Computed values

## NiIn2 (I4/mcm), Pt substituting for Ni, 1 in 8
TPSS results
density of states within about 0.4 eV of the Fermi level: 0.472 states/eV per atom

## In2Te3 (Cm)
PBEsol results
volume: 35 Å³ per atom
measured: In2Te3 (F-43m): volume 35.18 Å³/atom (diffraction)